DFT results

With DFT (LDA), we obtain for SrZnIn₂Sn (I4mm, No. 107) an atomic volume of 24.9 Å^3/atom.

With DFT (LDA), we obtain for RuGa2 (Fddd) an atomic volume of 13.6 Å^3/atom.

Calculations on YIr₂GeP (I4mm, No. 107) with PET-OMat-S (machine-learned potential) yield an atomic volume of 16.9 Å^3/atom.

With B3LYP, we obtain for AlYO₃ (P2₁/m, No. 11) an atomic volume of 15.0 Å^3/atom. Experimentally, AlYO3 (P63/mmc) has a volume of 12.34 Å³/atom (diffraction).